Calculated properties

Ti4Co7Ni (P2/m) (at 10 GPa) was studied in CHGNet 0.3.0 (machine-learned potential), where its cell volume per atom equals 12 A^3/atom.

Ta4GeSi7 (P4mm) was studied in MS-PBEl, where its cell volume per atom equals 15 A^3/atom.

Within MS-B86bl, ordered Ga0.75Al0.25P0.25As0.75 (Amm2) (under biaxial strain of +1.5% in the (001) plane) is found to have a cell volume per atom of 23 A^3/atom.

Experimentally, Cu2ZnSnSe4 (I-42m) at ambient pressure has a volume of 22.93 Å³/atom (diffraction). Within PET-OMAD-S (machine-learned potential), kesterite Cu2ZnSnSe4 (I-4) (at 6 GPa) is found to have a cell volume per atom of 21 A^3/atom.

Within r²SCAN, B3As2Sb (I-4m2) is found to have a cell volume per atom of 15 A^3/atom.

Within GFN1-xTB (tight binding), ordered AlP0.5As0.5 (P-4m2) (under biaxial strain of -1% in the (110) plane) is found to have a cell volume per atom of 21 A^3/atom.

ordered TiTa2.5Nb0.5 (I4/mmm) was studied in PBEsol, where its cell volume per atom equals 17 A^3/atom.

Within GFN1-xTB (tight binding), In4P3Sb (P-43m) is found to have a cell volume per atom of 28 A^3/atom.

intermetallic CaMgIn (P4/nmm) (P = 3 GPa) was studied in HSE06, where its cell volume per atom equals 26 A^3/atom.

Cs2MgI2Cl2 (I4/mmm) (uniaxially strained by -1.5% along [100]) was studied in r²SCAN, where its cell volume per atom equals 37 A^3/atom.

intermetallic TaNb2Cr2Mo (Cmmm) was studied in MACE-MPA-0 (machine-learned potential), where its cell volume per atom equals 16 A^3/atom.

SnGe3 (R-3m) (+1% uniaxial strain along [11-20]) was studied in HSE06, where its cell volume per atom equals 26 A^3/atom.

intermetallic Mg2AgZn2Hg (C2/m) (under biaxial strain of +2.25% in the (001) plane) was studied in HSE06, where its cell volume per atom equals 19 A^3/atom.

Within r²SCAN, ordered Zn0.75Cd0.25AlAsO (P1) is found to have a cell volume per atom of 17 A^3/atom.

Fe6BSiGe (P-6) was studied in r²SCAN, where its cell volume per atom equals 11 A^3/atom.

Within PET-MAD-S 1.6 (machine-learned potential), ordered In0.4Al0.6Sb (R3m) is found to have a cell volume per atom of 32 A^3/atom.